Computed values

zincblende AlAs [F-43m, no. 216] | vdW-DF2 | volume 24.8 Å³/atom; vs measured: volume 22.67 Å³/atom (diffraction)
griceite (LiF) | RPBE | bulk modulus 58 GPa; vs measured: bulk modulus 66.51 GPa (298 K, isothermal)